At the PBEsol level, cubic aluminium phosphide (+0.5% isotropic strain within the (110) plane) (remark: without LO-TO splitting) shows a top optical phonon of 431 cm-1. In experiments on unstrained AlP (zincblende, F-43m), the zone-centre TO phonon is 54.5 meV, or 440 cm⁻¹.

At the PET-OMAD-S (machine-learned potential) level, NiSi2 [Fm-3m] (-4.5% uniaxial strain along [001]) (remark: without LO-TO splitting) shows a top optical phonon of 380 cm-1.

At the SevenNet-l3i5 (machine-learned potential) level, Al3InSb2As2 [Pmm2] (remark: without LO-TO splitting) shows a top optical phonon of 329 cm-1.

According to PET-OMat-S (machine-learned potential), AgBiGe2P4 [I-4, #82] (remark: without LO-TO splitting) has a top optical phonon of 342 cm-1.

According to PBE, a 2D slab of ferrous selenide (ε_biax = +1.6% in plane) (remark: doubtful; without LO-TO splitting) has a top optical phonon of 317 cm-1.

According to WC, sulvanite-type copper vanadium selenide (remark: without LO-TO splitting) has a top optical phonon of 343 cm-1. Experiment gives Cu3VSe4 (P-43m) a highest zone-centre phonon of 345.8 cm⁻¹ (nanostructure, Raman at 633 nm).

According to PBE, B2 TiRu (remark: without LO-TO splitting) has a top optical phonon of 219 cm-1.

According to PBE+D3(BJ), antimony selenobromide [Pnma, #62] (remark: without LO-TO splitting) has a top optical phonon of 213 cm-1.

At the r2SCAN level, rock-salt HfN [Fm-3m] (remark: without LO-TO splitting) shows a top optical phonon of 501 cm-1.

At the PBEsol level, cesium silver indium chloride double perovskite [Fm-3m, #225] (+1% uniaxial strain parallel to [111]) (remark: without LO-TO splitting) shows a top optical phonon of 275 cm-1. Experiment gives unstrained Cs2AgInCl6 (Fm-3m) a highest zone-centre phonon of 298 cm⁻¹ (powder, Raman spectroscopy).

According to PBEsol, beta-LiAl [Fd-3m] (+2% biaxial strain in the (111) plane, other dimensions held) (remark: without LO-TO splitting) has a top optical phonon of 371 cm-1.

At the r2SCAN level, InGaTe2 [I222, #23] (remark: without LO-TO splitting) shows a top optical phonon of 207 cm-1.

At the PBE level, a 2D slab of germanium monoselenide (ε_biax = -1% in plane) (remark: without LO-TO splitting) shows a top optical phonon of 226 cm-1.

According to PET-OMAD-S (machine-learned potential), ZrTaHf2N4 [R-3m, #166] (remark: without LO-TO splitting) has a top optical phonon of 574 cm-1.

At the r2SCAN level, BST50 [Amm2, #38] (+1.2% isotropic strain within the (001) plane) (remark: without LO-TO splitting) shows a top optical phonon of 687 cm-1.

According to PBEsol, anatase (titania) (-1% isotropic strain within the (001) plane) (remark: without LO-TO splitting) has a top optical phonon of 645 cm-1. As measured, unstrained TiO2 (anatase, I41/amd) has a highest zone-centre phonon of 639 cm⁻¹ (powder, Raman).